Calculated properties

Within DFT (r2SCAN), monoclinic Pt2Si3 [C2/c] (treated as non-magnetic) is found to have a mass density of 9.86 g/cm³, an E_coh per atom of 5.61 eV/atom and a DOS at EF of 0.229 per eV per atom.

triclinic VSnO4 [P-1] was studied in r2SCAN+U, where its bulk modulus B equals 212 GPa.

orthorhombic K2SiAs2 [Ibam] was studied in r2SCAN+rVV10, where its enthalpy of formation equals -0.6 eV/atom.

Within DFT (r2SCAN), orthorhombic lithium metagermanate (Li2GeO3) [Cmc2_1] is found to have a volume per atom of 11 Å3/atom. Experiment gives it a volume of 10.66 Å³/atom (diffraction).

Within DFT (r2SCAN), Fe3B2 [P4/mbm] is found to have a net magnetic moment μ of 1.4 μ_B/atom.

Within hybrid DFT (HSE06), ScGaO3 [P63cm] is found to have a computed VBM–CBM gap of 5.0 eV.

monoclinic ZnCu2SiSe2S2 [C2] was studied in DFT (r2SCAN), where its volume per atom equals 19 Å3/atom.

Y2MnFeO6 [P21/c] was studied in HSEsol, where its computed minimum vertical gap between the valence and conduction bands equals 2.31 eV, its mass density equals 5.85 g/cm³ and its decomposition energy (negative if stable) equals 18 meV/atom.